DFT results

* Ir3Al4 in C2/m: BEEF-vdW computed bandgap 0.00 eV
* orthorhombic zinc germanium nitride in No. 33: DFT (PBEsol) computed bandgap 1.84 eV [experiment: band gap 3.4 eV (direct)]
* NbIr in P4/mmm: SCAN computed bandgap 0.00 eV [experiment: NbIr (phase not stated): band gap 0 eV (a metal, no gap)]
* Zr2Co2Sn, (100) film, approximately 11 Å thick, indexed in the unit cell of the ordered structure: DFT (r2SCAN) computed bandgap 0.00 eV
* monoclinic InRhF6 in No. 12, sheet, 3-layer stack: HSE06+D3 computed bandgap 3.95 eV
* kesterite Cu2ZnSiS4 in I-4: hybrid DFT (HSE06) computed bandgap 2.98 eV [experiment: Cu2ZnSiS4 (phase not stated): optical gap 3.25 eV (300 K, unpolarized light, optical absorption)]
* rhombohedral CsKOs2F12 in No. 166: hybrid DFT (HSE06) computed bandgap 3.58 eV
* monoclinic RaIrPtSe4O2 in No. 5: mBEEF computed bandgap 0.00 eV
* monoclinic Y3Au4Ga2 in No. 12, (0 0 1) surface, 7.7 Å thick layer: hybrid DFT (HSE06) computed bandgap 0.00 eV
* trigonal ordered InTe0.5Se0.5 in No. 164, sheet, 2-layer stack: HSE06+D3(BJ) computed bandgap 1.57 eV
* rhombohedral Mg5Zn in No. 155, (10-10) surface, 4.6 Å thick layer: HISS computed bandgap 0.00 eV
* rhombohedral CoPd3 in No. 166, (11-20) surface, 5.4 Å thick layer: GAM computed bandgap 0.00 eV
* iridium monoboride, (11-20) film, with a thickness of about 14 Å: hybrid DFT (HSE06) computed bandgap 0.00 eV
* rhombohedral MgVN2 in No. 166, (10-10) surface, 5.8 Å thick layer: hybrid DFT (HSE06) computed bandgap 0.00 eV
* BaGe7P12 in R-3: revPBE0 computed bandgap 2.34 eV [experiment: band gap 1.6 eV (powder, diffuse reflectance)]
* cubic AlIrCo4 in No. 216: DFT (PBEsol) computed bandgap 0.00 eV
* orthorhombic Fe5Pt4Ni in No. 47, (1 1 0) surface, 4.3 Å thick layer: hybrid DFT (HSE06) computed bandgap 0.00 eV
* Y6AsBi5 in C2/m: DFT (r2SCAN) computed bandgap 0.00 eV
* rhombohedral SrAg2Zn in No. 166, (11-20) surface, 4.5 Å thick layer: hybrid DFT (HSE06) computed bandgap 0.00 eV
* orthorhombic ScTiIr in No. 62, (0 1 0) surface, 8.6 Å thick layer: DFT (PBEsol) computed bandgap 0.00 eV
* ZrGa2Al in I-4m2, (100) surface, 7.7 Å film: DFT (PBEsol) computed bandgap 0.00 eV
* monoclinic ScZr2Au6 in No. 12, (1 0 0) surface, 4.3 Å thick layer: HSE12s computed bandgap 0.00 eV
* Sc4TiSb5, (001) film, approx. thickness: 14 Å, orientation: {100} (parent cubic basis), substitution: Zr for outermost Sc: hybrid DFT (HSE06) computed bandgap 0.00 eV
* tetragonal La5AgIn4 in No. 123, (1 1 0) surface, 10.4 Å thick layer: BEEF-vdW computed bandgap 0.00 eV
* monoclinic Si4C3Sn in No. 8: hybrid DFT (HSE06) computed bandgap 0.00 eV
* Ti4NiAl7 in Immm, (001) surface, 12.0 Å film: DFT (PBEsol) computed bandgap 0.00 eV
* V3W in Cmcm, (001) surface, 8.5 Å film: DFT (r2SCAN) computed bandgap 0.00 eV
* KZnSb in P-6m2, (11-20) surface, 4.5 Å film: HSEsol computed bandgap 1.47 eV
* monoclinic Sn2PtS5Se in No. 8: r2SCAN+D3(BJ) computed bandgap 1.38 eV
* tetragonal Hf2MoSi2 in No. 127: PBEsol+DMFT computed bandgap 0.00 eV
* orthorhombic Ni3Al2 in No. 43, (1 0 0) surface, 6.3 Å thick layer: DFT (PBEsol) computed bandgap 0.00 eV
* tetragonal Nb3B2 in No. 127, (1 0 1) surface, 7.2 Å thick layer: HISS computed bandgap 0.00 eV [experiment: bulk Nb3B2 (P4/mbm): band gap 0 eV (metallic, no gap)]